Compound & Space group & Method & Theoretical band-gap energy [eV] & measured \\
\hline
In4GaAs5 & I-4 & MGGAC & 1.15 & In0.8Ga0.2As (alloy, zinc blende, F-43m): band gap 0.51 eV (film, 300 K, photoluminescence) \\